DFT results

In experiments on In0.5Ga0.5As (alloy, F-43m), the band gap is 0.75 eV. Within HSE06, ordered In0.5Ga0.5As (space group No. 8) (Cm order with 44% unlike pairs) is found to have a calculated band-gap energy of 0.55 eV.
Experiment gives AlSb (F-43m) a shear modulus of 31.9 GPa, a Young's modulus of 83 GPa (polycrystal, 298 K), a C11 of 89.4 GPa (ZnS type, single crystal, adiabatic), a C12 of 44.27 GPa (single crystal, 300 K) and a C44 of 40.76 GPa (zinc blende, 300 K). AlSb (space group No. 216) was studied in PBE+D3(BJ), where its Hill-averaged shear modulus GH equals 30.64 GPa, its Hill-averaged Young's modulus equals 77.18 GPa, its elastic tensor component C11 equals 81.84 GPa, its elastic tensor component C12 equals 39.30 GPa and its elastic tensor component C44 equals 39.13 GPa.
Within rev-vdW-DF2, HfSnNbSe6 (space group No. 156) is found to have a ΔHf of -0.81 eV per atom.
When unstrained WN (delta, hexagonal, P-6m2) is measured, a = 2.893, c = 2.826 Å. When unstrained WN (hexagonal, P-6m2) is measured, the density is 15940 kg/m³. Within PBE, delta-WN (space group No. 187) (+0.75% uniaxial strain along [11-20]) is found to have an a of 2.871 Å, a length of lattice vector c of 2.895 Å, a mass density of 15.83 g/cm3, a mean nearest-neighbour distance of 2.199 Å, a shortest W nearest-neighbour distance of 2.199 Å and a distance from W to its farthest first-shell neighbor of 2.205 Å.
Within PBE+D3(BJ), CdSiO3 (space group No. 12) (on the lattice of HgSiO3) (remark: doubtful) is found to have a harmonic mean of the directional hole effective masses of 2.240 m_0.
ordered WS1.75Se0.25 (space group No. 6) (+1% uniaxial strain along [010]) was studied in PBE+D3(BJ), where its a equals 5.473 Å, its unit-cell edge length b equals 3.200 Å, its length of lattice vector c equals 12.21 Å, its mass density equals 8.066 g/cm3, its mean nearest-neighbour distance equals 2.415 Å and its shortest Se nearest-neighbour distance equals 2.526 Å.
In2GaAlS6 (space group No. 187) was studied in LDA, where its conduction-band effective mass equals 0.09 m_0.
In2Al2PBi3 (space group No. 25) (-2.4% biaxial strain in the (010) plane) was studied in PBEsol, where its distance from Bi to its farthest first-shell neighbor equals 2.855 Å and its out-of-plane strain normal to (010) equals 2.060 %.
HfGeO4 (space group I41md) was studied in PBE, where its elastic tensor component C33 equals 443.6 GPa, its elastic tensor component C44 equals 104.7 GPa, its polycrystalline Poisson's ratio ν (Hill average) equals 0.286, its speed of sound (longitudinal, polycrystalline) equals 6.499 km/s, its transverse sound velocity vt of the polycrystalline aggregate equals 3.555 km/s and its θD from elastic constants equals 524.8 K.
Within PBE, Te2GeO6 (space group No. 14) (+2% uniaxial strain along [001]) is found to have a calculated direct gap Eg,dir of 3.684 eV.
Within WC, GeSiO4 (space group P63) is found to have a calculated direct gap Eg,dir of 4.490 eV.
Within MACE-MPA-0+D3(BJ) (machine-learned potential), B6N5P (space group No. 187) (at 8 GPa) is found to have a V/N of 8.9 Å³ per atom.
ordered Sn0.625Ge0.375O (space group No. 8) was studied in r2SCAN+rVV10 (remark: doubtful: it includes the strain energy of another functional's geometry), where its ΔHf equals -1.21 eV per atom.
In the lab, Mg0.25Zn0.75O (alloy, wurtzite, P63mc) shows a band gap of 3.8 eV (film, 300 K, optical absorption). Within HSE06@PBE, MgZn3O4 (space group P-43m) is found to have a calculated band-gap energy of 2.98 eV.
Within PET-OMat-S (machine-learned potential), In2Ga3AlAs6 (space group Cm) (-2% uniaxial strain along [100]) is found to have a ΔE vs. the undeformed cell of 3.188 meV per atom and a uniaxial stress (+ tensile, − compressive) of -1.979 GPa.
Within r2SCAN+D3(BJ), HfSnSSe3 (space group P3m1) (-1% biaxial strain in the (0001) plane) is found to have an a of 3.706 Å, a length of lattice vector c of 12.34 Å, a mass density of 6.402 g/cm3, a mean nearest-neighbour distance of 2.635 Å, a shortest Hf nearest-neighbour distance of 2.653 Å and a distance from Hf to its farthest first-shell neighbor of 2.656 Å.
YScAlInN4 (space group No. 8) (-2.4% uniaxial strain along [001]) was studied in PBE, where its harmonic mean of the directional hole effective masses equals 0.626 m_0, its ΔE vs. the undeformed cell equals 2.738 meV per atom and its uniaxial stress (+ tensile, − compressive) equals -2.829 GPa.
Within PBE, Cr3Si (space group No. 223) (+2.25% shear strain between [110] and [001]) is found to have a mean density of states in a window of roughly ±0.2 eV centred on EF of 0.686 states/eV per atom.
Within PW91, Hf3TiC2N2 (space group No. 99) is found to have a mean density of states in a window of roughly ±0.2 eV centred on EF of 0.247 states/eV per atom.
In the lab, Cs2O (R-3m) shows a formation enthalpy of -82.7 kcal/mol (298 K). Within r2SCAN+rVV10, Cs2O (space group No. 58) (remark: doubtful: it includes the strain energy of another functional's geometry) is found to have a ΔHf of -1.15 eV per atom.
In experiments on unstrained CuCl (F-43m), the highest zone-centre phonon is 173 cm⁻¹ (single crystal, 80 K, Raman). zinc-blende CuCl (space group F-43m) (+2% uniaxial strain along [001], other dimensions held) was studied in PBEsol (remark: without LO-TO splitting), where its highest phonon wavenumber at q = 0 (without LO–TO splitting) equals 161 1/cm.
Within PBEsol, W2AlN3 (space group No. 71) (at 16 GPa) is found to have a mean density of states in a window of roughly ±0.2 eV centred on EF of 0.245 states/eV per atom.
Within PBEsol, Ag3Cu2NiSb2 (space group Amm2) is found to have a mean density of states in a window of roughly ±0.2 eV centred on EF of 0.358 states/eV per atom.
VSn4S9Se (space group P3m1) (+2.4% biaxial strain in the (0001) plane) was studied in PBE+D3(BJ), where its V/N equals 22.1 Å³ per atom.